Calculated properties

crystal; space group; case; theory; remark; cell volume per atom [Å³ per atom]; experiment
MgCr2O4; Fd-3m; -0.8% uniaxial strain along [111]; rigid-ion Morse (force field); not the ground state; 11; unstrained MgCr2O4 (Fd-3m): volume 10.33 Å³/atom (diffraction)
rhombohedral BiFeO3; R3c; +2% uniaxial strain along [0001]; PBEsol; "not the ground state; doubtful"; 12; unstrained BiFeO3 (R3c): volume 12.36 Å³/atom (296 K, diffraction)
Ta6C2N; P312; -1.5% biaxial strain in the (0001) plane; MACE-MPA-0 (machine-learned potential); -; 14; -
Ti2Mo2S3Se5; P3m1; -; GFN1-xTB (tight binding); doubtful: it relaxed to a cell whose proportions differ from the given one's by over 8%; 19; -
Ge2SSe; P1; -; rVV10; -; 24; -
gold bismuth telluride (AuBiTe2); P3m1; -; PBE; -; 37; -
β-MnO2; P42/mnm; biaxial ε∥ = -0.5%, (001) plane; PET-OMat-S (machine-learned potential); -; 10; unstrained MnO2 (P42/mnm): volume 9.25 Å³/atom (diffraction)
NiAs-type VS; -; -; LDA; -; 13; volume 14.21 Å³/atom (diffraction)
intermetallic Co3Fe; Pm-3m; -; PBEsol; -; 11; -
AlB3N4; P-6m2; pressure: 6 GPa; MACE-MPA-0+D3(BJ) (machine-learned potential); -; 9; -
TaMo3Se8; Imm2; +0.5% biaxial strain in the (010) plane; PBE+D3(BJ); -; 20; -
tin germanide (SnGe); I-4m2; uniaxial strain ε = +3.6% along [110]; PBEsol; -; 23; -
Al6Sb5Bi; P-4m2; -; PET-OMAD-S (machine-learned potential); -; 30; -
HfSSe; P3m1; biaxial ε∥ = +1%, (0001) plane; PBE+D3(BJ); -; 23; -
Sb2Se3; C2/m; -; LDA; -; 26; Sb2Se3 (Pnma): volume 26.92 Å³/atom (diffraction)
tungsten cobalt phosphide (W4CoP); P4/mcc; -; MACE-MPA-0 (machine-learned potential); -; 14; -
Cu6SeS5; Cm; biaxial ε∥ = -2.4%, (010) plane; PET-OMat-S (machine-learned potential); -; 17; -
4H-SnS2; P63mc; -; PBE+D3(BJ); -; 23; -
GeSi8C; Imm2; -; MACE-MPA-0 (machine-learned potential); -; 18; -
gallium aluminum nitride (Ga3AlN4); P3m1; pressure: 10 GPa; PET-MAD-S 1.6 (machine-learned potential); -; 11; -
Co3O4; Fd-3m; at 8 GPa; MACE-MPA-0 (machine-learned potential); -; 10; Co3O4 (Fd-3m) at ambient pressure: volume 9.43 Å³/atom (296 K, diffraction)
intermetallic CoAl; R-3m; antiferromagnetic order between adjacent (10-11) planes; PBEsol; -; 12; -
Mo3TaS6Se2; P3m1; biaxial ε∥ = -1.5%, (0001) plane; GFN1-xTB (tight binding); doubtful: it relaxed to a cell whose proportions differ from the given one's by over 8%; 18; -
Ge3Sn3N8; Pm; -; optB88-vdW; -; 15; -